Computed values

| Crystal | Symmetry | Case | Theory | Mean atomic volume [A^3/atom] | expt. |
|---|---|---|---|---|---|
| Zr2Pd3Si | R-3m | - | PET-OMat-S (machine-learned potential) | 17 | - |
| Hf$_2$Nb$_2$N$_3$ | I4/mmm, tetragonal | - | DFT (PBEsol) | 12 | - |
| LaSbAs$_2$O$_8$ | I$\bar{4}$, tetragonal | - | PBEsol0 | 12 | - |
| AlB$_2$N$_3$ | P6$_3$mc, hexagonal | -1.5% biaxial strain in the (0001) plane | DFT (PBEsol) | 7 | - |
| YRh2GaBC | Fmm2 | - | PET-MAD-S 1.6 (machine-learned potential) | 15 | - |
| SrAl$_2$Te$_4$ | Cccm, orthorhombic | - | r2SCAN meta-GGA | 34 | - |
| LaZrTaO$_6$ | P$\bar{3}$1c, trigonal | - | DFT (PBEsol) | 14 | - |
| VSe$_2$ | R3m, rhombohedral | at 3 GPa | r²SCAN+D3(BJ) | 19 | - |
| InAl4P5 | R3m | at 3 GPa | r²SCAN+D3(BJ) | 21 | - |
| AgSbF6 | R-3 | at 12 GPa | r2SCAN meta-GGA | 12 | AgSbF6 (Ia-3) at ambient pressure: volume = 14.70 Å³/atom (diffraction) |
| Pt$_7$Al | Fm$\bar{3}$m, cubic | - | PET-MAD-S 1.6 (machine-learned potential) | 15 | - |
| Mg3P2 | P-3m1 | - | BEEF-vdW | 20 | Mg3P2 (Pn-3m): volume = 20.75 Å³/atom (diffraction) |
| AgCuSi | F$\bar{4}$3m, cubic | - | SevenNet-l3i5 (machine-learned potential) | 17 | - |
| HfRhNiZn | I$\bar{4}$m2, tetragonal | - | mBEEF | 14 | - |
| MgSiO$_3$ | Ibam, orthorhombic | - | PET-OMat-S (machine-learned potential) | 14 | MgSiO3 (Pbca): volume = 10.42 Å³/atom (diffraction) |
| Mg$_2$PbSnTe$_4$ | Pmm2, orthorhombic | - | HSE06 hybrid DFT | 30 | - |
| RbNaAsH | P3m1, trigonal | - | DFT (PBEsol) | 26 | - |
| Sr$_2$SSe | R3m, rhombohedral | - | DFT-LDA | 28 | - |
| Sn$_5$CdSe$_6$ | C2/m, monoclinic | - | PET-MAD-S 1.6 (machine-learned potential) | 27 | - |
| CsRbH2S2 | Pm | - | HSE06 hybrid DFT | 30 | - |
| V5Mo3 | Cmmm | - | AM05 | 14 | - |
| hcp Ir | P6$_3$/mmc, hexagonal | +1.2% biaxial strain in the (11-20) plane | DFT (PBEsol) | 14 | unstrained Ir (Fm-3m): volume = 14.15 Å³/atom (diffraction) |
| Sc$_3$Si$_5$ | P$\bar{6}$2m, hexagonal | - | LAK | 17 | - |
| ZrAu2Al | P63/mmc | - | r2SCAN meta-GGA | 18 | - |